DFT results

sX-LDA gives ZnY2ScN (No. 123) a calculated band gap of 0.00 eV. HSE predicts that CdO (Fm-3m) has a calculated band gap of 0.86 eV. Measurements on CdO (Fm-3m) find a band gap of 0.84 eV (100 K, thermoreflectance). HSE predicts that cubic cadmium selenide (No. 216) (uniaxial [110] strain of -1%) has a calculated band gap of 1.48 eV. When unstrained CdSe (sphalerite, F-43m) is measured, the band gap is 1.7 eV (300 K, direct). GW (G₀W₀@PBE) gives Ba2PCl (No. 166) a calculated band gap of 2.03 eV. HSE gives PdIrGe (P4/nmm) a calculated band gap of 0.00 eV. HSE gives HfZrCSe (P63mc) (on the lattice of HfZrCS) a calculated band gap of 0.00 eV. DFT-LDA predicts that 1T-tin(IV) selenide (No. 164) has a calculated band gap of 0.16 eV. In the lab, it shows a band gap of 1.03 eV (n-type). DFT-LDA gives zincblende beryllium sulphide (No. 216) a calculated band gap of 2.84 eV. In experiments on BeS (F-43m), the band gap is 5.5 eV. GGA-PBEsol gives Ca4PbTe5 (No. 139) (applied [100]–[001] shear of +5.4%) a calculated band gap of 1.21 eV. SG4 gives AuIrO2 (No. 194) a calculated band gap of 0.59 eV. HSE06+D3(BJ) predicts that AlInSi2S6 (No. 8) (ε = +2.4% along [100], all other strain components zero) has a calculated band gap of 1.87 eV. HISS gives CuHg2InTe4 (Cm) a calculated band gap of 0.77 eV. PBEsol+SOC predicts that YZrFeAl3 (No. 160) has a calculated band gap of 0.00 eV. HSE gives Mg4Cu3AgSb4 (No. 215) a calculated band gap of 0.00 eV. MS-B86bl gives beta-cristobalite silicon dioxide (No. 122) (applied [110]–[001] shear of +3.6%) a calculated band gap of 6.36 eV. As measured, unstrained SiO2 (phase not stated) has a band gap of 9.0 eV (300 K). r²SCAN gives Y2PtCu (No. 225) a calculated band gap of 0.00 eV. HSE06+D3(BJ) predicts that Zr2PtSe3STe2 (No. 8) has a calculated band gap of 0.70 eV. vdW-DF-C09 predicts that LaNaOSe (No. 129) has a calculated band gap of 2.77 eV. DD-RSH-CAM+SOC predicts that MgZn2As2 (No. 164) has a calculated band gap of 0.59 eV. DFT-LDA gives ScInS2 (No. 160) a calculated band gap of 0.00 eV. HISS gives Zr2InAl (P4/mmm) (-0.5% biaxial strain in the (100) plane) a calculated band gap of 0.00 eV. HSE gives Fe5Ga (No. 12) a calculated band gap of 0.00 eV. HSE predicts that Zn3InSnSe2 (No. 166) has a calculated band gap of 0.00 eV. DD-RSH-CAM predicts that lanthanum oxyselenide (La2O2Se) (No. 139) (+1% equibiaxial strain in (001)) has a calculated band gap of 3.80 eV.